compound; symmetry; case; functional; remark; result; observed
tetragonal GaAl4Sb2As3; #119; -; DFT (PBEsol); without LO-TO splitting; highest optical phonon frequency at Γ 360 1/cm; -
Hf2Ir2CoNiAl2; P-4m2; -; DFT (PBEsol); -; magnetic moment per atom 0.13 μB/atom; -
trigonal MgCd5Se2Te4; #156; -; GAM; -; lowest ω_opt(Γ) (< 0 if imaginary) 13.65 1/cm; -
Mg2PtPd3; Cmmm; +2.25% biaxial strain in the (001) plane; r2SCAN meta-GGA; -; "lattice parameter a 4.106 Å; b-axis lattice constant 12.49 Å; length of lattice vector c 3.643 Å; volumetric mass density 10.01 g/cm³; mean nearest-neighbour distance 2.710 Å; shortest Pd nearest-neighbour distance 2.673 Å"; -
orthorhombic MoIr2Co; #40; ε_[100] = +2%, uniaxial; PET-OMat-S (machine-learned potential); -; volume 13.9 Å3/atom; -
cubic UNi5; #216; under biaxial strain of +3% in the (111) plane; r2SCAN+SOC; -; "total energy per atom referenced to zero strain 21.94 meV atom⁻¹; ⟨σ∥⟩ (tension positive) 9.010 GPa"; -
trigonal TiNb3S8; #164; -; DFT-LDA; -; D(E) averaged from about 0.4 eV below to about 0.4 eV above EF 0.478 states/eV per atom; -
hexagonal Sc3Pd2GaSn3; #174; with the lattice vectors of Sc3Pd2Al3Ga; TM; -; D(E) averaged from about 0.2 eV below to about 0.2 eV above EF 0.373 states/eV per atom; -
AgGaS2; P3m1; -3% uniaxial strain along [11-20]; PET-OMat-S (machine-learned potential); -; volume 20.2 Å3/atom; unstrained AgGaS2 (I-42d): volume = 21.30 Å³/atom (diffraction)
TaRh5; Cmmm; -; HSE06 hybrid DFT; -; calculated band gap 0.00 eV; -
cubic Sr2BiTaO6; #225; -; DFT (PBEsol); -; average electron effective mass 0.57 m_e; -
Rb4ZrTiP4; I222; -; DFT (PBEsol); -; enthalpy of formation -0.64 eV/atom; -
tetragonal MgTl2Se4; #111; -; PET-OMat-S (machine-learned potential); -; "elastic tensor component C44 18.13 GPa; Poisson's ratio (Voigt–Reuss–Hill average) 0.278; vL (polycrystal) 2.646 km s⁻¹; polycrystalline transverse sound velocity 1.468 km s⁻¹; Debye temperature from elastic constants 155.3 K"; -
cubic Rb2LiCdF6; #225; under biaxial strain of +1% in the (001) plane; PET-MAD-S 1.6 (machine-learned potential); -; volume 14.9 Å3/atom; -
monoclinic HfGeN2O; #9; under biaxial strain of -1% in the (001) plane; HSE06 hybrid DFT; doubtful; hole effective mass mh* harmonically averaged over directions 2.805 m_e; -
trigonal TiMoSe2Te2; #156; under biaxial strain of +0.8% in the (0001) plane; rev-vdW-DF2; -; "total energy per atom referenced to zero strain 0.937 meV atom⁻¹; ⟨σ∥⟩ (tension positive) 0.976 GPa"; -